First-principles data

Task: estimate the G0W0@r2SCAN result for Rb2CdO2 (No. 60).
Answer: calculated excess of the least direct gap over the band gap by G0W0, before the exciton 0.05 eV

Task: estimate the r2SCAN+rVV10 result for TiBe (Pm-3m).
Answer: density 3.78 g/cm³, energy above competing phases 26 meV/atom, cohesive energy 4.56 eV/atom and states at Fermi level 0.24 per eV per atom

Task: estimate the r2SCAN+rVV10 result for Hg4MnGa2Te8 (No. 119).
Answer: bulk modulus 37 GPa

Task: estimate the RPBE result for scheelite-type NaNdW2O8(112) surface (No. 82).
Answer: adsorption energy of H by RPBE 1.15 eV

Q: What does r2SCAN+rVV10, with faces that a learned potential relaxed and DFT didn't give for La6Rh3Pd (No. 11) (face: (0 0 1))?
A: The formation energy of a 5 nm particle, from slabs that a learned potential relaxed and DFT didn't is -0.428 eV per atom.

Task: estimate the r2SCAN+U result for Ca3Fe2Si4O14 (No. 14).
Answer: formation energy -2.88 eV per atom

Task: estimate the DFT (r2SCAN) result for Sc5Cu2(110) surface (No. 139).
Answer: surface energy 1.23 J/m²

Experimentally, CdSe (P63mc) has a shear modulus of 15.29 GPa (polycrystal, 295 K, from pulse-echo speeds of sound) and a Young's modulus of 50 GPa.
Task: estimate the r2SCAN+rVV10 result for wurtzite CdSe (P63mc).
Answer: shear modulus 14 GPa and Young's modulus 39 GPa